Simulation summary

At the GGA-PBEsol level, a 2D slab of TaSnSe₄ shows a lattice constant a of 3.614 Å, a lattice constant b of 6.717 Å, a mean distance to the nearest neighbour of 2.607 Å, a height between the outermost atoms of 3.123 Å, a shortest distance from Ta to its first shell of neighbours of 2.573 Å and a longest distance from Ta to its first shell of neighbours of 2.597 Å.
According to r²SCAN, Na2Ti2VO7 in P21/m has a largest spin moment on one atom of 1.010 μB.
According to r2SCAN+D3(BJ), a 2D slab of magnesia has an electron affinity of 1.6 eV.
According to GGA-PBE, vanadium monoxide in I4/mmm, tetragonal (at 2 GPa) has a change in volume of -1.080 %.
At the GGA-PBE level, Ru2Cl3Br3 in Amm2 shows a density of states within about 0.2 eV of the Fermi level of 0.774 states/eV per atom.
At the DFT-LDA level, Co₂Al₅ in C2/m, monoclinic (+2.4% biaxial strain in the (100) plane) shows a lattice constant a of 11.43 Å, a lattice constant b of 2.734 Å, a lattice constant c of 6.375 Å, a density of 4.434 g/cm³, a mean distance to the nearest neighbour of 2.473 Å and a shortest distance from Co to its first shell of neighbours of 2.456 Å. When unstrained Co2Al5 (P63/mmc) is measured, the density is 4.329 g/cm³ (X-ray).
At the r²SCAN level, rock-salt lithium chloride (+1% biaxial strain in the (001) plane) (remark: doubtful) shows a volume of 17 Å³ per atom. When unstrained LiCl (Fm-3m) is measured, the volume is 17.00 Å³/atom (diffraction).
According to GGA-PBEsol, a 2D slab of BiSbS₃ (remark: doubtful) has an ionization energy of 6.0 eV.
At the PET-MAD-S 1.6 (machine-learned potential) level, ZrWTe₈ in P422, tetragonal (-1% biaxial strain in the (110) plane) shows a volume of 30 Å³ per atom.
At the HSE level, a sheet of SnS (+1.6% uniaxial strain along a shortest lattice vector) (remark: doubtful: the k-points may have missed a band edge, or a crossing of bands) shows an electron affinity of 2.9 eV.
At the DFT-LDA level, Ga₅InN₆ in P-3m1, trigonal (on the lattice of Sc5InN6) shows a mean distance to the nearest neighbour of 2.216 Å and a mean distance from the Ga site to its 6 nearest neighbours of 2.209 Å.
At the PET-OMAD-S (machine-learned potential) level, Zn₃SnTe₄ in P4/mmm, tetragonal shows a formation energy of -0.2 eV per atom.